Computed values

With PET-MAD-S 1.6 (machine-learned potential), we obtain for tetragonal HfPd9Sn2 in P4/mmm, No. 123 an elastic constant C44 of 68.26 GPa, a polycrystalline Poisson's ratio ν (Hill average) of 0.317, a longitudinal sound speed in the polycrystalline material of 4.342 km/s, a polycrystalline shear wave velocity of 2.246 km/s and a Debye temperature from elastic constants of 297.1 K.
With PET-OMat-S (machine-learned potential), we obtain for rhombohedral ZnGaSbS in R3m, No. 160 a cell volume per atom of 25.4 Å³/atom.
Experimentally, GaTe0.5Se0.5 (alloy, monoclinic, C2/m) has a band gap of 1.8 eV (nanostructure, photoluminescence). With GW (G0W0@HSE06), we obtain for orthorhombic ordered GaTe0.5Se0.5 in Ima2, No. 46 a calculated min. direct gap of 0.655 eV.
With BLYP, we obtain for cubic NiPt3Si8 in Pm-3m, No. 221 (-1.2% equibiaxial strain in (110)) an electronic DOS in a window of about ±0.4 eV centered on the Fermi energy of 0.307 states/eV per atom.